Computed values

With PBE, we obtain for tetragonal Hg3ZnS2Se2 (I4/mmm, #139) a V/N of 22.1 Å³/atom.
With PET-MAD-S 1.6 (machine-learned potential), we obtain for trigonal CsCu3S2 (P-3m1, #164) a V/N of 27.0 Å³/atom.
With PET-OMAD-S (machine-learned potential), we obtain for ZrP2 (P6/mmm) a V/N of 15.9 Å³/atom. Experiment gives ZrP2 (Pnma) a volume of 16.69 Å³/atom (diffraction).
Calculations on trigonal WMo7N8 (P3m1, #156) (-1.5% biaxial strain in the (0001) plane) with PBE yield a V/N of 9.9 Å³/atom.
Calculations on alpha-AuO2F6 (-2% uniaxial strain along [100]) with r2SCAN+D3(BJ) yield a V/N of 12.4 Å³/atom. As measured, unstrained AuO2F6 (P-1) has a volume of 13.06 Å³/atom (diffraction).
With PBE, we obtain for cubic Mn3S4 (Fd-3m, #227) (+3.6% biaxial strain in the (111) plane) a V/N of 18.6 Å³/atom.
Calculations on anti-K2NiF4-type Ca4P2O with PBEsol yield a V/N of 21.2 Å³/atom.
Calculations on tetragonal V2Al (P42/mnm, #136) (-2.4% biaxial strain in the (001) plane) with PET-OMat-S (machine-learned potential) yield a V/N of 13.7 Å³/atom.
With PBEsol, we obtain for ZrHfO4 (P-4m2) (+2% biaxial strain in the (001) plane) a V/N of 11.3 Å³/atom.
With SevenNet-0 (machine-learned potential), we obtain for tetragonal Co2NiMn (I4/mmm, #139) (remark: doubtful: it relaxed to a cell whose proportions differ from the given one's by over 8%) a V/N of 11.0 Å³/atom.
Calculations on Pb3Ti2SnO9 (Cm) (-1% uniaxial strain along [001]) with BLYP yield a V/N of 15.5 Å³/atom.
Calculations on tetragonal Sr2NiWO6 (I4/m, #87) with PBE yield a V/N of 12.6 Å³/atom. As measured, it has a volume of 12.22 Å³/atom (diffraction).